C20H8S2 in P21/c, at 2 GPa
functional: r²SCAN+D3(BJ)
average volume per atom: 9.5 A^3/atom
expt.: C20H8S2 (P21/c) at ambient pressure: volume = 10.75 Å³/atom (173 K, diffraction)

FeNi₄Zn₃ in P4/mmm, (001) biaxial strain, ε = +2%
functional: SevenNet-l3i5 (machine-learned potential)
average volume per atom: 12.0 A^3/atom

AgCuHgGeSe₄ in Ama2
functional: CHGNet 0.3.0 (machine-learned potential)
average volume per atom: 25.8 A^3/atom

ScGa3Al3N7 in Cm, -1.5% uniaxial strain along [010]
functional: MACE-MPA-0 (machine-learned potential)
average volume per atom: 11.5 A^3/atom

Fe5Ni4Si3 in Imm2, Imm2 order with 67% unlike pairs
functional: DFT (PBEsol)
average volume per atom: 10.8 A^3/atom

Ni₅AgSn₂ in R3m, pressurized to 2 GPa
functional: r2SCAN meta-GGA
average volume per atom: 13.5 A^3/atom

CoNi2Cu3Al6 in Pm
functional: DFT (PBEsol)
average volume per atom: 12.2 A^3/atom

C₁₈H₁₂N₂O₂ in C2, pressurized to 6 GPa
functional: PET-OMat-S+D3(BJ) (machine-learned potential)
average volume per atom: 7.8 A^3/atom

GaAl₃P₂Sb₂ in Amm2
functional: r2SCAN meta-GGA
average volume per atom: 24.6 A^3/atom

Ba₂ScTaO₆ in P4/mmm
functional: DFT (PBEsol)
average volume per atom: 13.8 A^3/atom

Zr₂RhCu₃Al₂ in P3m1
functional: HSE06 hybrid DFT
average volume per atom: 15.8 A^3/atom

MgHg₃S₂Se₂ in R3m
functional: r2SCAN meta-GGA
average volume per atom: 27.0 A^3/atom